gupeiite (triiron silicide), uniaxial strain ε = -1.2% along [001]; HSE06; calculated band gap 0.0 eV; vs observed: unstrained Fe3Si (Fm-3m): band gap 0 eV (metallic, no gap)
CeLu₂In₃ (space group P4/mmm, tetragonal); PBEsol; calculated band gap 0.0 eV
dicalcium cuprate (space group Immm, orthorhombic), at 10 GPa; WC; calculated band gap 0.0 eV; vs observed: Ca2CuO3 (Immm) at ambient pressure: band gap 1.7 eV (electron spectroscopy)
K2LiAg3V2O8 (space group P-4), +2% biaxial strain in the (001) plane; HSE06; calculated band gap 3.0 eV